* PtGa$_4$(110) surface [Ccce], 10.1 Å slab: DFT (PBEsol) surface energy 0.81 J/m²
* InLiO [Cmmm], lead-on-indium substitution, ε$_{biaxial}$ = -0.8%, strain plane (110) in the ordered-cell basis, doping level 1/8: DFT (PBEsol) density of states within about 0.4 eV of the Fermi level 0.150 states/eV per atom
* 2H-MoTe$_2$, indium-on-molybdenum substitution, 12.5% In doping: rev-vdW-DF2 lattice constant a 3.550 Å, lattice constant c 14.48 Å, mean distance from the doped site to its 6 nearest neighbours 2.959 Å, change in volume per atom 3.900 %
* HfO$_2$(001) surface [Pbca], 5.1 Å slab: DFT (PBE) (remark: doubtful: it includes the strain energy of another functional's geometry) surface energy 1.51 J/m²
* Cs$_2$SiCl$_3$F$_3$ [Fmm2]: r2SCAN meta-GGA (remark: doubtful: the cell and its end members may not have kept one structure) energy of mixing from Cs2SiF6 and Cs2SiCl6 in the Fm-3m structure 17.14 meV/atom
* SrZnAlSi$_2$(11-20) surface [P3m1], 8.3 Å slab: DFT (PBE) work function 3.96 eV
* TiGeSi [F222], As substituting for Si, 1 in 12: DFT (PBEsol) density of states within about 0.4 eV of the Fermi level 0.345 states/eV per atom
* columbite-type SnO$_2$(100) surface, 7.1 Å slab: rigid-ion Morse (force field) surface energy 2.63 J/m²
* Cd$_3$SeTe$_2$(010) surface [Imm2], 6.7 Å slab: HSE06@PBE theoretical band gap 2.19 eV
* Y$_3$LuO$_6$ [R3]: MACE-MPA-0+D3(BJ) (machine-learned potential) shear modulus (Hill average) 64.60 GPa, Young's modulus (Hill average) 168.6 GPa, highest zone-centre vibration of the computed cell 585.4 cm⁻¹, energy of mixing from Y2O3 and Lu2O3 in the R-3c structure 0.726 meV/atom, Poisson's ratio (Hill average) 0.305, longitudinal speed of sound in a polycrystal 6.073 km/s
* InAlN$_2$ [I-42d]: PBE0@PBE theoretical smallest direct gap 3.129 eV [experimental value: Al0.5In0.5N (alloy, wurtzite, P63mc): optical gap 2.56 eV (film, sputtered on sapphire, degenerate n-type 10^20-10^21 cm-3, Burstein-Moss shifted)]
* Ga$_2$S$_3$(100) surface [Imm2], 12.6 Å slab: DFT (PBE) electron affinity 4.01 eV
* CdIn4As4S [R3m], (11-20) surface, 4.3 Å film: r²SCAN+D3(BJ) ionization potential 5.42 eV
* Sn$_2$Ge$_2$SSe$_3$ [Pm], neutral vacant selenium site (site 4 of 6), 32-atom supercell, elemental reference states: r²SCAN+rVV10 defect formation energy 2.38 eV
* TaMo$_3$Se$_8$ [P-6m2], neutral vacant selenium site (site 3 of 4), 36-atom supercell, elemental reference states: PET-OMat-S (machine-learned potential) (remark: doubtful: it includes the strain energy of another functional's geometry) defect formation energy 2.81 eV
* PbSnO$_2$Cl$_2$ [Pc]: rev-vdW-DF2 energy of formation -1.34 eV per atom
* GaAl$_4$P$_5$(11-20) surface [R3m], 3.9 Å slab: DFT (PBE) ionization potential 5.95 eV
* C16 Zr$_2$Rh, iron-on-rhodium substitution, substituted fraction x = 1/8: DFT-LDA (remark: doubtful: it includes the strain energy of another functional's geometry) substitution energy 1.18 eV
* shandite Co$_3$Sn$_2$S$_2$: revPBE density of states within about 0.4 eV of the Fermi level 0.521 states/eV per atom, spin polarisation near the Fermi level 20.94 %, largest spin moment on one atom 0.333 μB [experimental value: ordered moment 0.33 μB (rhombohedral shandite, single crystal, for Co, 10 K, SQUID hysteresis loop)]
* 3C-SiC(110) surface [F-43m], film thickness: 6.2 Å, termination: H: DFT (PBEsol) ionization potential 5.15 eV
* TiTaRu2 [Fm-3m], neutral H interstitial, 32-atom cell: DFT (PBE) largest shift of a host atom 0.273 Å
* Na₂ThF₆ [P-62m], neutral antisite Th on the Na sublattice (Th_Na), 27-atom cell: r2SCAN meta-GGA theoretical widest gap near the Fermi level 6.253 eV, theoretical gap between filled and empty levels 0.946 eV
* Al$_{12}$P$_9$SbAs$_2$ [Cm]: r2SCAN meta-GGA (remark: doubtful) mean electron mass 0.32 electron masses
* 4H hexagonal Ag(0001) surface, 7.2 Å slab: MEAM (force field) surface energy 0.83 J/m² [experimental value: Ag (phase not stated): mean surface energy 1.12 J/m² (at melting point)]